{"formula": "Ga6PAs2Sb3", "sg": "#6", "xc": "DFT-PBEsol", "incompressibility [GPa]": 60}
{"formula": "Pb5Zr3Ti2O15", "sg": "R3m", "xc": "DFT-PBE", "unit-cell edge length a [angstrom]": 5.812, "cell parameter along the c axis [angstrom]": 36.32, "ρ_calc [g cm⁻³]": 7.715, "average nearest-neighbour interatomic distance [angstrom]": 2.076}
{"formula": "Cd2Al3GaS8", "sg": "C2", "case": "+1.5% biaxial strain in the (010) plane", "xc": "DFT (r2SCAN)", "electron effective mass m* [mₑ]": 0.27}
{"formula": "MgZn2O3", "sg": "#44", "xc": "DFT-PBE", "mean atomic volume [Å³ per atom]": 12}
{"formula": "LaTiO2Te", "sg": "#123", "xc": "SevenNet-0 (machine-learned potential)", "remark": "without LO-TO splitting", "ω_max(Γ) [cm^-1]": 344}
{"formula": "RbAlPBr", "sg": "#9", "case": "+1% biaxial strain in the (100) plane", "xc": "hybrid DFT (HSE06)", "calculated lowest direct bandgap [eV]": 2.867}
{"formula": "L12 Pt3Zn", "sg": "#221", "lab value": "a = 3.893 Å (L1_2, below about 800 C)", "xc": "DFT-PBEsol", "ρ_calc [g cm⁻³]": 18.61, "average nearest-neighbour interatomic distance [angstrom]": 2.738, "unit-cell edge length a [angstrom]": 3.872, "avg. NN distance at the Zn site (12 neighbors) [angstrom]": 2.738}
{"formula": "Ge4S2SeTe", "sg": "Pm", "case": "-1% biaxial strain in the (001) plane", "xc": "rev-vdW-DF2", "E_strained − E_unstrained [meV per atom]": 1.538, "mean in-plane normal stress in the tension-positive convention [GPa]": -0.961}
{"formula": "LuNi5", "sg": "#191", "case": "+1.2% biaxial strain in the (11-20) plane", "xc": "revPBE", "density of states within about 0.2 eV of the Fermi energy [states/eV per atom]": 1.011, "spin polarization ratio near the Fermi energy [%]": -23.78, "highest spin moment of any atom [μB]": 0.354}
{"formula": "KI", "sg": "#225", "case": "at 1.5 GPa", "lab value": "KI (Fm-3m) at ambient pressure: band gap 6.3 eV (direct)", "xc": "HSE06@PBE", "calculated energy gap [eV]": 5.1}
{"formula": "Cd5Ga3", "sg": "#166", "xc": "DFT-PBE", "remark": "doubtful", "density of states at the Fermi energy [states/eV per atom]": 0.286}
{"formula": "K2La2SiC3O12", "sg": "#6", "case": "+0.75% biaxial strain in the (001) plane", "xc": "DFT-PBEsol", "electron effective mass m* [mₑ]": 1.00}
{"formula": "InGaSe3", "case": "atomically thin sheet", "xc": "DFT-PBE", "unit-cell edge length a [angstrom]": 3.986, "average nearest-neighbour interatomic distance [angstrom]": 2.523, "geometric thickness (center to center of the outermost atoms) [angstrom]": 6.531}
{"formula": "β-InSe", "lab value": "highest zone-centre phonon 227 cm⁻¹ (micro-Raman at room temperature)", "xc": "DFT (LDA)", "remark": "without LO-TO splitting", "ω_max(Γ) [cm^-1]": 229}
{"formula": "In5As2Sb3", "sg": "R3m", "xc": "PET-OMat-S (machine-learned potential)", "single-crystal elastic constant C44 [GPa]": 15.91}
{"formula": "cuprite-type Ag2O", "case": "-0.5% biaxial strain in the (001) plane", "lab value": "unstrained Ag2O (Pn-3m): band gap 1.2 eV (approximate value)", "xc": "hybrid DFT (HSE06)", "calculated energy gap [eV]": 1.2}
{"formula": "Ti4H5", "sg": "#111", "xc": "TPSS", "remark": "doubtful: it includes the strain energy of another functional's geometry", "formation energy from the elements [eV per atom]": -0.5}
{"formula": "MoCoB", "sg": "Pnma", "lab value": "a = 5.767, b = 3.251, c = 6.649 Å (diffraction, on the paper's own axes)", "xc": "DFT-PBE", "unit-cell edge length a [angstrom]": 5.736, "unit-cell edge length b [angstrom]": 3.238, "cell parameter along the c axis [angstrom]": 6.601}
{"formula": "Hf2ZrRuN4", "sg": "#47", "case": "-0.8% biaxial strain in the (001) plane", "xc": "DFT (r2SCAN)", "longest Zr bond length in the first coordination shell [angstrom]": 2.250, "strain along the (001) plane normal [%]": 0.632}
{"formula": "InAl2AsSb2", "sg": "Cm", "case": "on the lattice of GaAl2AsSb2", "xc": "MACE-MPA-0 (machine-learned potential)", "incompressibility [GPa]": 70}
{"formula": "Y2O3", "sg": "R-3c", "case": "-2.4% biaxial strain in the (11-20) plane", "xc": "DFT-PBE", "remark": "doubtful", "m_h* (harmonic average over directions) [mₑ]": 1.721}
{"formula": "AuCuSn2", "sg": "Pmma", "xc": "DFT-PBEsol", "longest Au bond length in the first coordination shell [angstrom]": 2.904}
{"formula": "FeCoB2", "sg": "#31", "xc": "MACE-MPA-0 (machine-learned potential)", "relative energy E_rel (reference: P21/m ordering) [meV per atom]": -3.373}
{"formula": "Zr3TiO6Te2", "sg": "Pm", "case": "+0.8% biaxial strain in the (010) plane", "xc": "PET-OMat-S (machine-learned potential)", "mean atomic volume [Å³ per atom]": 17}